DFT results

[PET-OMAD-S (machine-learned potential)] tetragonal SrCuO₂, (001) biaxial strain, ε = -0.8%: cell volume per atom = 12.8 Å³ per atom
[MACE-MPA-0 (machine-learned potential)] Ti₄AlC₂S (space group P-6m2): cell volume per atom = 13.2 Å³ per atom
[LDA] Sn3MgO4 (space group Amm2): cell volume per atom = 16.7 Å³ per atom
[r2SCAN] Fr₂Ag₃Cl₅ (space group C2/m): cell volume per atom = 30.2 Å³ per atom
[HSE06] Hf₂ZrTiO₈ (space group Cmmm): cell volume per atom = 11.9 Å³ per atom
[PET-OMat-S (machine-learned potential)] In3GaAlP5 (space group Cm), at 4 GPa: cell volume per atom = 22.8 Å³ per atom
[rVV10] NbW₂S₄Te₂ (space group Cm), under an applied pressure of 1.5 GPa: cell volume per atom = 20.9 Å³ per atom
[HSE06] WRu2Ni (space group P4/mmm), -1% uniaxial strain along [001]: cell volume per atom = 13.1 Å³ per atom
[PBEsol] Cu₂Co₂PtNi (space group P4/mmm): cell volume per atom = 11.6 Å³ per atom
[PBEsol] CaSrNF (space group R3m): cell volume per atom = 17.3 Å³ per atom
[HSE06] Zr₃AgZn₂ (space group P4/mmm), (001) biaxial strain, ε = +1.6%: cell volume per atom = 19.2 Å³ per atom
[MS-B86bl] TeSeO₄ (space group C222₁): cell volume per atom = 15.9 Å³ per atom [experimental value: TeSeO4 (P1): volume = 15.14 Å³/atom (diffraction)]
[r²SCAN+rVV10] WSTe (space group R3m), under an applied pressure of 4.5 GPa: cell volume per atom = 20.0 Å³ per atom
[PET-OMAD-S (machine-learned potential)] Ti2CO (space group R3m): cell volume per atom = 9.8 Å³ per atom
[r2SCAN] In₃CrNi₂O₆ (space group C2/m): cell volume per atom = 12.3 Å³ per atom
[PBEsol] TaRuSi (space group Cmcm): cell volume per atom = 14.6 Å³ per atom
[PBEsol] PbGeTe₄ (space group I422), (001) biaxial strain, ε = +1%: cell volume per atom = 29.9 Å³ per atom
[LAK] MoAgNi₂ (space group I4/mmm): cell volume per atom = 14.0 Å³ per atom
[r2SCAN] SrZn₃In (space group I4mm): cell volume per atom = 22.1 Å³ per atom
[PET-OMat-S (machine-learned potential)] M'-LuTaO4 (space group P2/c), +1.2% biaxial strain in the (100) plane: cell volume per atom = 12.7 Å³ per atom [experimental value: unstrained LuTaO4 (P2/c): volume = 11.92 Å³/atom (diffraction)]
[r2SCAN] Cs₂MgCl₄ (space group I4/mmm): cell volume per atom = 31.4 Å³ per atom [experimental value: Cs2MgCl4 (Pnma): volume = 34.72 Å³/atom (diffraction)]
[OFR2] Sc₃Pt₂Au (space group P4/mmm): cell volume per atom = 18.0 Å³ per atom
[r²SCAN+rVV10] HfZrS₄ (space group P-3m1): cell volume per atom = 22.5 Å³ per atom
[PBEsol+D3(BJ)] RbCdInBr₆ (space group P312) (remark: doubtful: it relaxed to a cell whose proportions differ from the given one's by over 8%): cell volume per atom = 33.2 Å³ per atom